crystal; symmetry; system; functional; remark; result; measured
trigonal ordered Mo0.5W0.5S2; #164; -; optB88-vdW; doubtful: it includes the strain energy of another functional's geometry; formation enthalpy -1.1 eV per atom; -
rhombohedral ordered Ta0.2Nb0.8C; #166; -; DFT-PBE; -; average volume per atom 11 A^3/atom; -
W3MoSe8; Pmm2; +1.2% uniaxial strain along [010]; GFN1-xTB (tight binding); -; effective mass of electrons 0.70 m0; -
orthorhombic ordered In0.4Al0.6P0.4As0.6; #44; -; DFT-PBEsol; without LO-TO splitting; top zone-centre optical mode 405 cm-1; -
tetragonal intermetallic MnPtSn; #131; -; DFT (r2SCAN); -; "density of states within about 0.2 eV of the Fermi energy 0.351 states/eV per atom; spin polarisation near the Fermi level -5.24 %; maximum local spin moment 4.238 μB"; MnPtSn (cubic half-Heusler, F-43m): ordered moment = 3.52 μB (for Mn, 2 K, powder neutron diffraction)
monoclinic titanium nickel cobalt silicide (TiNiCo2Si2); #14; +3.6% [100]/[010] shear strain; DFT-PBEsol; -; "mean nearest-neighbor separation 2.291 Å; min. Ti–1NN distance 2.547 Å; d_max from Ti to its first coordination shell 2.812 Å"; -
tetragonal lead bromide; #136; -; DFT-PBEsol; -; direction-averaged hole mass m_h (harmonic mean) 1.033 m0; -
orthorhombic SnTiSi2O8; #47; fixed SnGeSi2O8 cell; DFT-PBE; -; "mean nearest-neighbor separation 1.848 Å; mean bond length between the Ti site and its 6 nearest neighbours 1.924 Å"; -
η-Cu2In; #194; external pressure of 6 GPa; DFT-PBE; -; average volume per atom 15 A^3/atom; -
β-antimony telluride; -; -; SevenNet-0+D3(BJ) (machine-learned potential); -; formation enthalpy -0.1 eV per atom; Sb2Te3 (trigonal, R-3m): formation enthalpy = -57 kJ/mol
monoclinic ordered HfSe0.75S1.25; #8; ordered Cm structure with 50% unlike-atom pairs; hybrid DFT (HSE06); -; calculated VBM–CBM gap 1.3 eV; -
gamma-TiH; P42/mmc; at 5 GPa; DFT (LDA); -; volume strain ε_V -3.257 %; -